First-principles data

Compound  Symmetry  System  Functional  Remark  Result  experimental value
BaZn₂S₃  P-4m2, no. 115  -  r2SCAN meta-GGA  -  formation energy -1.40 eV atom⁻¹  -
RbCdSb  P6₃/mmc, no. 194  -  r²SCAN+rVV10  -  formation energy -0.49 eV atom⁻¹  -
La2IrAs  Fm-3m  -  r²SCAN+rVV10  -  total magnetic moment per atom 0.00 Bohr magnetons per atom  -
PrB₆  Pm-3m, no. 221  -  DFT (PBEsol)  -  αK_T (PBEsol, 300 K) 3.41 MPa/K  -
Ra2P2S6  R-3m  -  r²SCAN+rVV10  -  formation energy -1.36 eV atom⁻¹  -
LaNiC₂  Cc, no. 9  -  r2SCAN meta-GGA  -  r2SCAN electron-phonon resistivity at room temperature in the lowest-resistivity direction 76.27 μΩ-cm; resistivity anisotropy ρ_max/ρ_min (r2SCAN) 2.04; r2SCAN electron-phonon resistivity at 77 K in the Ziman approximation 10.15 μΩ-cm; phonon-limited temperature coefficient of resistivity α (r2SCAN, 300 K) 0.422 % per K; τ_Drude (300 K, r2SCAN) 8.7 fs; plasma energy ħω_p (r2SCAN) 2.25 eV  -
KBi  P4/mmm  -  r²SCAN+rVV10  -  ρ_calc 6.23 g/cm³; E_coh 2.17 eV atom⁻¹; electronic DOS g(E_F) 0.341 per eV per atom  -
CaMgIn  P-62m  -  DFT (PBEsol)  -  ρ_calc 3.80 g/cm³; electronic DOS g(E_F) 0.25 per eV per atom  -
Ba2FeTaO6  R-3m  -  r2SCAN meta-GGA  -  total magnetic moment per atom 0.00 Bohr magnetons per atom  -
Ti₄Ru₅Sb₂  P3m1, no. 156  -  r2SCAN meta-GGA  -  calculated minimum direct band gap 0.59 eV  -
Na2YInO4  R-3m  -  HSE06 hybrid DFT  -  calculated minimum direct band gap 3.99 eV  -
YSbSe  P4/nmm, no. 129  -  rev-vdW-DF2  -  ρ_calc 6.36 g/cm³; energy above the convex hull of competing phases -26 meV/atom; electronic DOS g(E_F) 0.09 per eV per atom  -
CaBeC  P2₁/c, no. 14  -  r²SCAN+rVV10  -  volume 12.7 Å^3/atom  -
SrPd₂Cd₂  I4/mmm, no. 139  -  linear response in PBEsol  -  electron-phonon coupling constant λ 0.19  -
Sr₂BiTaO₆  P2₁/c, no. 14  -  DD-RSH-CAM with spin-orbit coupling  -  calculated lowest direct band-to-band transition energy minus band gap in DD-RSH-CAM 0.10 eV  -
RbCu₂I₃  Cmcm, no. 63  -  r²SCAN+rVV10  -  formation energy -0.69 eV atom⁻¹  -
alpha-NaOH  Cmcm  -  PBE0  -  formation energy -1.36 eV atom⁻¹  formation enthalpy -426.6 kJ/mol (α, 298 K)
CaPb2P2  P63/mmc  -  r2SCAN meta-GGA  -  ε_inf 10.13  -
layered LiVO₂  R-3m, no. 166  -  derived from harmonic phonons (r²SCAN+U, with PBEsol+U's Born charges)  -  volumetric specific heat at 298 K from r2SCAN+U harmonic phonons 3.51 MJ/(m³·K)  -
Li₃MgSn₄  Im-3m, no. 229  -  r2SCAN meta-GGA  -  formation energy -0.24 eV atom⁻¹  -
Nd₂TiO₂N₂  Cmce, no. 64  -  r2SCAN meta-GGA  -  ρ_calc 6.90 g/cm³; energy above the convex hull of competing phases 44 meV/atom  -
Ho₂InGe₂  P4/mbm, no. 127  -  PBEsol, at 300 K with vibrations  -  vibrationally corrected PBEsol equilibrium volume at room temperature 21.97 Å^3/atom  volume 21.81 Å³/atom (120 K, diffraction)
Cs₂TlYBr₆  Fm-3m, no. 225  -  r²SCAN+rVV10  -  formation energy -1.88 eV atom⁻¹  -
Na2BiSbS4  P2/m  -  HSE06 hybrid DFT  -  calculated minimum direct band gap 1.92 eV  -
Rb₂SbCl₅  I4mm, no. 107  -  r²SCAN+rVV10  -  hydrostatic piezoelectric charge coefficient 2.0 pC/N; algebraically smallest principal piezoelectric strain constant under a polar-axis field -0.3 pC/N; largest shear piezoelectric strain constant 6.1 pC/N; highest piezoelectric coupling k² for thickness-shear vibration 0.6 %  -
BaAlSnH  P3m1, no. 156  -  r2SCAN meta-GGA  -  calculated E_P at the smallest direct gap 0.93 eV  -
Li₃PbI₅  Cm, no. 8  -  r²SCAN+rVV10  -  highest hole effective mass in any crystal direction 1.48 m_e; splitting between the top two valence bands at the VBM 0.59 eV; smallest vertical gap to the next band up among states near the conduction band edge 0.88 eV; minimum energy spacing between the highest and second-highest valence bands near the band edge 0.44 eV; electron DOS effective mass m*_DOS (limited) 1.11 m_e  -
NbI₂Cl₃  P2₁, no. 4  gap: HSE06, wavelength: 589, thickness: 500  r²SCAN+rVV10 with independent particles and HSE06's gap, at long wavelengths  -  static refractive index in the independent-particle approximation 2.25; independent-particle birefringence Δn in the long-wavelength limit 0.198  -
Ba₂BiO₄  I4/mmm, no. 139  -  r2SCAN meta-GGA  -  total magnetic moment per atom 0.00 Bohr magnetons per atom  -
ErAlMoO6  P312  -  PET-OMat, Reuss's bound at 300 K, on a structure that the potential relaxed and DFT didn't  -  Reuss bulk modulus at room temperature from a machine-learning interatomic potential 148.9 GPa  -
Sr₃Pd₃GeP₂  P-62m, no. 189  -  r2SCAN meta-GGA  -  calculated bandgap energy 0.00 eV  -
SrCuSi  P-6m2, no. 187  wavelength: 555, thickness: 10  PBEsol, for the best-conducting or the mean polarisation  above a zero of ε1 at 0.83 eV that is too damped to count  first plasmon energy E_p (best-conducting or mean polarisation) 2.88 eV  -